Computed values

According to r²SCAN, WSnTeSe$_3$ (No. 12) has a cell volume per atom of 28.3 Å³/atom.
At the AM05 level, vanadium on the tungsten site (6-fold site) in CdZnW$_2$O$_8$ (No. 3) (1 in 4) (remark: doubtful: it includes the strain energy of another functional's geometry) shows an energy of substitution of 1.70 eV.
According to LDA, MgBe$_3$O$_4$ (No. 156) (remark: doubtful: it includes the strain energy of another functional's geometry) has a ΔE$_f$ of -2.93 eV per atom.
According to HSEsol, a 2D sheet of ScSnSbTe$_4$ (No. 160) (1 layer) (remark: doubtful) has a CBM depth below vacuum of 3.82 eV.
According to GGA-PBE, Co3Pt2Al (P2/m) has a ΔE$_f$ of -0.24 eV per atom.
According to GGA-PBE, Mo substituting for Ti in TiTaSi4 (F222) (1 in 6) has an energy of substitution of 0.77 eV.
At the MS2 level, a neutral antimony vacancy defect (site 2 of 2) in GeSb$_2$Se$_4$ (No. 160) (28-atom cell, from the pure elements) (remark: doubtful: it includes the strain energy of another functional's geometry) shows a ΔE$_f$ of 0.78 eV.
According to LDA, the Mg$_2$ZnO$_3$ (10-10) surface (No. 164) (10.3 Å film) has a CBM depth below vacuum of 4.16 eV.
At the PET-OMat-S (machine-learned potential) level, a neutral Al vacancy (site 1 of 2) in InGa3Al2P6 (R3) (24-atom cell, from the pure elements) shows a ΔE$_f$ of 4.82 eV.
According to GGA-PBE, the RuNiAl$_2$ (110) surface (No. 123) (6.3 Å film) has an electronic density of states near the Fermi level (within about 0.2 eV) of 0.505 states/eV per atom.
At the vdW-DF-cx level, a neutral Ge vacancy in A15 Nb3Ge (Pm-3n) (32-atom cell, Ge-rich) (remark: doubtful: it includes the strain energy of another functional's geometry) shows a ΔE$_f$ of 4.80 eV.
According to GGA-PBEsol, the (110) surface of Ba2S3 (I41md) (8.6 Å film) has an ionisation energy of 4.18 eV.
At the GGA-PBE level, copper on the mercury site in Cd$_2$HgZnSe$_4$ (No. 1) (1 in 4) shows an a-axis length of 4.253 angstrom, a b of 7.423 angstrom, a c lattice constant of 7.412 angstrom, an average bond length at the dopant site (4 nearest neighbors) of 2.461 angstrom and a volumetric strain based on volume per atom of -2.362 %.
At the rVV10 level, the titanium monosilicide (100) surface (No. 65) (9.0 Å film) shows an E$_{vac}$ − E$_F$ of 4.05 eV.
According to r²SCAN, the ordered MnSi$_{0.5}$Ge$_{0.5}$ (001) surface (No. 4) (9.2 Å film) (remark: doubtful: it includes the strain energy of another functional's geometry) has a surface energy γ of 1.55 J/m2.
At the PW91 level, a (100)-oriented film of triiron carbide (about 8 Å thick, with Os for the outermost Fe) (remark: doubtful) shows an E$_{vac}$ − E$_F$ of 5.28 eV.
According to GGA-PBEsol, NiPd$_3$GeSi$_3$ (No. 6) has a cell volume per atom of 14.2 Å³/atom.
According to r²SCAN, Nb2MoCN2 (11-20) (P-6m2) (8.9 Å film) has an E$_{vac}$ − E$_F$ of 4.17 eV.
At the MACE-MPA-0+D3(BJ) (machine-learned potential) level, Ge$_2$PbSiN$_4$O$_2$ (No. 1) shows a cell volume per atom of 14.5 Å³/atom.
According to GGA-PBE, C substituting for N (site 1 of 6) in In2AlN3 (P3m1) (1 in 18) has an a-axis length of 3.437 angstrom, a c lattice constant of 16.78 angstrom, an average bond length at the dopant site (4 nearest neighbors) of 2.138 angstrom and a volumetric strain based on volume per atom of 0.749 %.
At the RPBE level, the manganese monogermanide (001) surface (No. 198) (4.6 Å film) shows an electronic density of states near the Fermi level (within about 0.2 eV) of 0.594 states/eV per atom, a spin polarization near the Fermi level of -22.32 % and a maximum site-projected spin moment of 2.778 μ_B.
At the GGA-PBEsol level, chlorine on the oxygen site (site 3 of 5) in titanium(IV) oxide (No. 5) (1 in 16) shows an energy of substitution of 2.98 eV.
According to GGA-PBE, Si$_7$GeC$_3$Sn$_3$ (No. 8) has a mean bond length at the Ge site for 4-fold coordination of 2.244 angstrom and a mean bond length at the C site for 4-fold coordination of 2.033 angstrom.
In the lab, Ba4Bi3 (I-43d) shows a = 10.55 Å (diffraction). According to r²SCAN, Ba$_4$Bi$_3$ (No. 220) has an a-axis length of 10.67 angstrom.